Ge1 La1 N1 Ru1 (P4/nmm) | DFT-LDA | formation enthalpy: -0.92 eV atom⁻¹
Ga5 N3 P1 Sb1 (R3m) | PET-OMAD-S (machine-learned potential) | formation enthalpy: -0.21 eV atom⁻¹
Ba1 Na2 O4 Sn1 (I-42m) | DFT (PBEsol) | formation enthalpy: -1.92 eV atom⁻¹
La1 Pt2 Y1 (Amm2) | r2SCAN meta-GGA | formation enthalpy: -1.30 eV atom⁻¹
Al1 Ga1 Te3 (R32) | DFT (PBEsol) | formation enthalpy: -0.23 eV atom⁻¹
C4 Mo1 Ti2 V1 (R3m) | DFT-LDA (remark: doubtful: it includes the strain energy of another functional's geometry) | formation enthalpy: -0.59 eV atom⁻¹
ordered In0.8Ga0.2Sb (Imm2) | PET-OMat-S (machine-learned potential) | formation enthalpy: -0.11 eV atom⁻¹
Br2 I1 Zr1 (Ama2) | rVV10 | formation enthalpy: -1.55 eV atom⁻¹
Au3 In2 Sb5 (R3m) | HSE06 hybrid DFT | formation enthalpy: 0.09 eV atom⁻¹
tetragonal YPO4 | DFT (PBEsol) | formation enthalpy: -3.12 eV atom⁻¹
N6 Nb5 Ta1 (P-6m2) | MACE-MPA-0 (machine-learned potential) | formation enthalpy: -1.10 eV atom⁻¹
ordered Ti0.5Zr0.5TaSi (I4mm) | TM | formation enthalpy: -0.69 eV atom⁻¹
CdI2-type SiS2 | RPA@r²SCAN | formation enthalpy: -0.79 eV atom⁻¹; vs observed: SiS2 (Ibam): formation enthalpy = -250 kJ/mol (298 K, thermochemical tables)
Mo1 Nb2 Ni3 Ti6 (Cmmm) | BLYP (remark: doubtful: it includes the strain energy of another functional's geometry) | formation enthalpy: -0.21 eV atom⁻¹
Au1 Bi1 Sn1 (F-43m) | DFT-LDA | formation enthalpy: -0.09 eV atom⁻¹
Si3P4 (P63/m) | r2SCAN meta-GGA | formation enthalpy: 0.05 eV atom⁻¹